Simulation summary

1. monoclinic C₇H₆N₂ (P2₁), pressurized to 1.5 GPa: rVV10 volume 8.6 Å³/atom; vs measured: C7H6N2 (P21) at ambient pressure: volume = 9.55 Å³/atom (110 K, diffraction)
2. monoclinic ZrSnSSe₃ (Cm), (100)-plane biaxial strain: -0.8%: r²SCAN+D3(BJ)-ATM volume 25.5 Å³/atom
3. MgCu2-type erbium dialuminide: DFT-PBEsol volume 19.7 Å³/atom
4. orthorhombic MoIr (Pnma), -1% axial strain in the [001] direction: PET-OMAD-S (machine-learned potential) volume 14.5 Å³/atom; vs measured: unstrained MoIr (Pmma): volume = 14.64 Å³/atom (diffraction)
5. tetragonal YRu₄Si₆ (I4̄2m): DFT-PBEsol volume 15.9 Å³/atom
6. orthorhombic TiCuAl (Imma): DFT-PBEsol volume 14.2 Å³/atom
7. orthorhombic Mo₃NP (Cmcm): DFT-PBEsol volume 12.4 Å³/atom
8. orthorhombic PdFeCo₆ (Cmmm): HSE03 volume 12.5 Å³/atom
9. In2Al2P3Sb (R3m), -1% biaxial strain in the (11-20) plane: DFT-PBEsol volume 24.5 Å³/atom
10. tetragonal Co₃Pt₂Pd₂Ni (P4̄m2): EAM (force field) volume 12.9 Å³/atom
11. rhombohedral MgBe₄SSe₄ (R3m), (101̄0)-plane biaxial strain: +2%: DFT-PBEsol volume 18.5 Å³/atom
12. orthorhombic CaCu₄SbAs (Cmmm), pressurized to 12 GPa: SCAN volume 14.9 Å³/atom
13. tetragonal TaMnIrRh (I4̄m2): PET-OMat-S (machine-learned potential) (remark: doubtful: it relaxed to a cell whose proportions differ from the given one's by over 8%) volume 15.1 Å³/atom
14. tetragonal Pt₅CdSi (P4/mmm): PET-OMat-S (machine-learned potential) volume 16.3 Å³/atom
15. tetragonal TiMn₂Fe₅ (I4/mmm), (001)-plane biaxial strain: -1.5%: DFT-r2SCAN (remark: doubtful) volume 12.8 Å³/atom
16. monoclinic Mg₂CrTaN₄ (P2/m), +0.75% axial strain in the [100] direction: DFT-r2SCAN volume 10.0 Å³/atom